At the HSE06 hybrid DFT level, tellurium dioxide (TeO$_2$) in Ima2 (+1.5% shear strain between [001] and [100]) shows a calculated smallest valence-to-conduction band gap at the same k-point of 4.005 eV. Measurements on unstrained TeO2 (alpha-TeO2 (paratellurite), P41212) find a smallest direct gap of 3.79 eV (powder, diffuse reflectance spectroscopy).

According to r2SCAN meta-GGA, Bi$_2$NbO$_8$Ta in P2/c has a calculated smallest valence-to-conduction band gap at the same k-point of 3.765 eV.

According to SCC-DFTB+LJ (tight binding), C$_{34}$H$_{22}$S$_4$ in C2/m (at 0.5 GPa) has a calculated smallest valence-to-conduction band gap at the same k-point of 0.976 eV.

At the r²SCANh level, Pt$_2$Se$_5$TeTi in Cm (on the lattice of ZrPt2Se5Te) shows a calculated smallest valence-to-conduction band gap at the same k-point of 0.868 eV.

According to HSE06+D3(BJ), CH$_6$N$_3$O$_4$Re in P-1 has a calculated smallest valence-to-conduction band gap at the same k-point of 4.875 eV and a 50th-percentile optical transition energy of 9.754 eV.

According to HSE06 hybrid DFT, Li2MgSiS4 in I-4 (+2% biaxial strain in the (001) plane, other dimensions held) has a calculated smallest valence-to-conduction band gap at the same k-point of 4.769 eV and an average in-plane stress (tensile positive) of 1.670 GPa.

According to r2SCAN meta-GGA, AgI$_3$ in R-3m has a calculated smallest valence-to-conduction band gap at the same k-point of 0.305 eV.

According to HSE06 hybrid DFT, Ca2ZnWO6 in I4/m (on the lattice of Sr2ZnWO6) has a calculated smallest valence-to-conduction band gap at the same k-point of 4.507 eV and a 50th-percentile optical transition energy of 8.627 eV.

According to HSE06+D3, YZnPS in R-3m has a calculated smallest valence-to-conduction band gap at the same k-point of 1.993 eV.

According to HSE06 hybrid DFT, Hg$_2$Mg$_3$Se$_5$ in I-4m2 has a calculated smallest valence-to-conduction band gap at the same k-point of 1.435 eV and a harmonic mean of the directional hole effective masses of 0.432 m_0.

At the HSE06 hybrid DFT level, RbAgSiBr6 in P312 shows a calculated smallest valence-to-conduction band gap at the same k-point of 2.913 eV.

At the r2SCAN meta-GGA level, Cu2HgSnS4 in I-42m (-1% biaxial strain in the (001) plane) (remark: doubtful: the gap is so narrow that the bands may be crossed or inverted) shows a calculated smallest valence-to-conduction band gap at the same k-point of 0.035 eV. Measurements on unstrained Cu2HgSnS4 (I-42m) find a band gap of 0.9 eV (powder, diffuse reflectance).

According to DD-r²SCANH, CaGa$_4$O$_7$ in C2/c (+1.5% uniaxial strain along [010], other dimensions held) has a calculated smallest valence-to-conduction band gap at the same k-point of 5.813 eV.

At the DFT (PBEsol) level, HfMn$_2$O$_9$Pb$_3$ in P-3m1 shows a calculated smallest valence-to-conduction band gap at the same k-point of 1.453 eV.

According to WC, Bi$_2$Cu$_2$O$_4$Se$_2$Zr in I4/mmm has a calculated smallest valence-to-conduction band gap at the same k-point of 0.585 eV.

According to r2SCAN meta-GGA, RbO3I in R3m (on the lattice of KO3I) (remark: doubtful) has a calculated smallest valence-to-conduction band gap at the same k-point of 2.828 eV. Measurements on unstrained RbO3I (R3m) find an optical gap of 4.0 eV (at an unstated temperature).

According to WC, BeGeNa$_2$P$_2$ in P3m1 has a calculated smallest valence-to-conduction band gap at the same k-point of 1.686 eV.

At the SCAN+rVV10 level, AlGaSe$_2$ in I4/mcm shows a calculated smallest valence-to-conduction band gap at the same k-point of 0.320 eV.

According to PBEsol+D3, La4SeS3O4 in Cm (at 2 GPa) has a calculated smallest valence-to-conduction band gap at the same k-point of 1.735 eV.

At the r2SCAN meta-GGA level, bismuth(III) selenide (Bi$_2$Se$_3$) in P31c (-1% biaxial strain in the (10-10) plane) shows a calculated smallest valence-to-conduction band gap at the same k-point of 0.907 eV. Measurements on unstrained Bi2Se3 (quintuple-layer structure, R-3m) find a band gap of 0.3 eV (ARPES).

At the HSEsol level, As$_2$BiCd$_4$K$_4$Sb in I4mm shows a calculated smallest valence-to-conduction band gap at the same k-point of 0.478 eV.

At the HSEsol level, AsSe$_4$Tl$_3$Zn in P1 (+0.5% biaxial strain in the (001) plane) shows a calculated smallest valence-to-conduction band gap at the same k-point of 0.682 eV.

At the r²SCAN0 level, LaOS$_2$Sc in P4/nmm shows a calculated smallest valence-to-conduction band gap at the same k-point of 1.720 eV.

At the HISS level, BiS$_2$Sb$_5$Te$_7$ in Cm shows a calculated smallest valence-to-conduction band gap at the same k-point of 0.605 eV.